DFT results

formula & space group & system & method & remark & result & lab value \\
\hline
trigonal Mg2CoBr6 & P-31m, #162 & 2D sheet, layer number N = 1 & HSEsol & - & ionization energy 7.91 eV & - \\
monoclinic ordered Sc0.75Al0.25N & P2/m, #10 & - & r2SCAN & - & calculated maximum gap around the Fermi energy 0.639 eV; calculated highest occupied to lowest unoccupied eigenvalue gap 0.639 eV & - \\
VSiO3 & C2/c & (001) surface, 7.4 Å film & PBEsol & not the ground state & total magnetic moment per atom 0.47 μ_B/atom & - \\
GaAl3N2As2 & P3m1 & neutral N vacancy (next to 4 Al), 32-atom cell, from the pure elements & PET-OMat-S (machine-learned potential) & - & E_form 2.92 eV & - \\
Ti2CrIr & P4/mmm & Mn substituting for Cr, 12.5% Mn & PBEsol & - & DOS near E_F (about ±0.4 eV) 0.766 states/eV per atom; largest local spin magnetic moment μ_spin 0.398 Bohr magnetons & - \\
rhombohedral Rb2K2BeAs2 & R-3m, #166 & - & r²SCAN+D4+SOC & doubtful: it includes the strain energy of another functional's geometry & formation enthalpy -0.53 eV atom⁻¹ & - \\
trigonal CaZn2P2(10-11) slab & P-3m1, #164 & 12.3 Å thick layer & PBEsol & - & ionization energy 4.80 eV & CaZn2P2 (P-3m1): ionisation energy 5 eV (powder, photoelectron yield spectroscopy) \\
tetragonal Sr2BiF2(1 0 1) slab & I4/mmm, #139 & 3.9 Å thick layer & r²SCAN+SOC & - & surface energy γ 0.59 J/m2 & - \\
tetragonal ordered Ta0.5Nb2.5W & I4/mmm, #139 & - & HSE06 & - & DOS near E_F (about ±0.2 eV) 0.936 states/eV per atom & - \\
tetragonal La5YAg4(1 0 1) slab & P4/mmm, #123 & 11.0 Å thick layer & SevenNet-0 (machine-learned potential) & - & surface energy γ 0.62 J/m2 & - \\
tetragonal RuCo2CuAl4(1 0 0) slab & I4/mmm, #139 & 5.9 Å thick layer & r2SCAN & - & surface energy γ 2.13 J/m2 & - \\
monoclinic ordered In0.6Ga0.4As0.2Sb0.8(0 1 0) slab & Cm, #8 & 8.9 Å thick layer & PBEsol+D3(BJ) & - & ionization energy 4.56 eV & - \\